At the mBJ level, triclinic CuWO$_{4}$ (No. 2) shows a calculated energy gap of 2.11 eV. As measured, CuWO4 (P-1) has a band gap of 2.3 eV.

At the LAK level, Sr2LaBiO6 (P4/mmm) shows a calculated energy gap of 0.00 eV.

At the GW (G₀W₀@PBE) level, 2H-WTe2 (P63/mmc) shows a calculated energy gap of 1.14 eV. Measurements on WTe2 (6-layer polytype, Pmn21) find a band gap of 0.03 eV (film, doped, 2 layers, 10 K, ARPES).

At the HSE06@PBE level, rhombohedral ZnSiO$_{3}$ (No. 161) shows a calculated energy gap of 5.75 eV.

According to DFT-PBEsol, Hf2ZrTiO8 (Pm) has a calculated energy gap of 3.06 eV.

At the DFT (LDA) level, KCd4As3 (R-3m) shows a calculated energy gap of 0.00 eV.

At the DFT-PBE level, LiGaGe (P63mc) (+2% biaxial strain in the (0001) plane, other dimensions held) shows a calculated energy gap of 0.00 eV.

At the GW (G₀W₀@PBE) level, monoclinic YScAl$_{2}$N$_{4}$ (No. 10) ((001) biaxial strain, ε = -0.5%) shows a calculated energy gap of 1.44 eV.

According to PW91, ScYAlN3 (I4mm) has a calculated energy gap of 0.38 eV.

According to HSE06@PBE, Ba2ZrHfO6 (P4/mmm) has a calculated energy gap of 5.10 eV.

At the DFT-HSE06 level, cubic double perovskite Cs$_{2}$AgInBr$_{6}$ shows a calculated energy gap of 1.37 eV. In experiments on it, the optical gap is 2.36 eV (powder, diffuse reflectance).

At the HSEsol level, Sn2GeSe6 (P-31m) (at 4.5 GPa) shows a calculated energy gap of 0.00 eV.

According to r2SCAN+D3(BJ), Heusler AuCuZn2 (Fm-3m) (+2% uniaxial strain along [111]) has a calculated energy gap of 0.00 eV.

According to DFT-r2SCAN, monoclinic ScAlO$_{3}$ (No. 8) has a calculated energy gap of 4.51 eV.

At the DFT-HSE06 level, a nanosheet of ScTeCl shows a calculated energy gap of 2.97 eV.

At the DFT-r2SCAN level, tetragonal Ta$_{3}$Mo$_{3}$N$_{4}$ (No. 99) (+1% [110] uniaxial strain) shows a calculated energy gap of 0.00 eV.

According to WC, rhombohedral MgO (No. 166) has a calculated energy gap of 4.02 eV. In experiments on MgO (phase not stated), the band gap is 7.8 eV (bulk value, approximate).

At the DFT-PBE level, orthorhombic Na$_{4}$SSe (No. 38) shows a calculated energy gap of 1.36 eV.

At the DFT-PBEsol level, tetragonal Lu$_{2}$CuGa$_{8}$ (No. 123) shows a calculated energy gap of 0.00 eV.

According to GLLB-SC, triclinic TiSi$_{2}$GeO$_{8}$ (No. 2) (at 8 gigapascals) has a calculated energy gap of 3.91 eV.

According to DFT-PBE, InGa7P8 (P3m1) (+1% biaxial strain in the (0001) plane) has a calculated energy gap of 0.89 eV.

According to r2SCAN+D4, tetragonal KInSe$_{2}$ (No. 122) ((001) biaxial strain, ε = +2%) has a calculated energy gap of 1.69 eV. In experiments on KInSe2 (C2/c), the band gap is 2.71 eV (film, UV/visible spectroscopy).

According to PBE0@PBE, MgZn3Te4 (Pm) has a calculated energy gap of 2.92 eV. As measured, MgZn3Te4 (alloy, F-43m) has a band gap of 2.4 eV (UV-vis-NIR transmittance).

At the rVV10 level, epsilon-TaN (No. 189) ((0001) biaxial strain, ε = -1.5%) shows a calculated energy gap of 0.00 eV. Measurements on unstrained TaN (ε, hexagonal, P-62m) find a band gap of 0 eV (a metal, no gap).

At the rVV10 level, tetragonal Sr$_{2}$CuCl$_{4}$I$_{2}$ (No. 139) (at 4.5 gigapascals) shows a calculated energy gap of 0.00 eV.

At the GFN1-xTB (tight binding) level, a nanosheet of W$_{3}$S$_{4}$Se$_{2}$ shows a calculated energy gap of 2.14 eV.

At the HSE06@PBE level, anti-Ruddlesden-Popper Ca$_{4}$Sb$_{2}$O ((001) biaxial strain, ε = +0.8%) shows a calculated energy gap of 1.66 eV.

According to DFT-HSE06, trigonal LaGdO$_{2}$Se (No. 156) (at the lattice parameters of LaGdO$_{2}$S) has a calculated energy gap of 3.58 eV.

According to PBE+D3(BJ), CuGaO2 (P3m1) (-0.5% biaxial strain in the (0001) plane) has a calculated energy gap of 0.00 eV. As measured, unstrained CuGaO2 (delafossite) has an optical gap of 3.6 eV (direct absorption edge).

According to DFT (LDA), monoclinic Ge$_{4}$Se$_{3}$Te (No. 6) ((001) biaxial strain, ε = -1.2%) (remark: doubtful: it relaxed to a cell whose proportions differ from the given one's by over 8%) has a calculated energy gap of 0.00 eV.

At the WC level, cubic Cs$_{2}$TaNbO$_{6}$ (No. 225) shows a calculated energy gap of 1.54 eV.

According to rSCAN, Sc2ZrAs2S2 (Pmmm) (+1.5% biaxial strain in the (010) plane) has a calculated energy gap of 0.00 eV.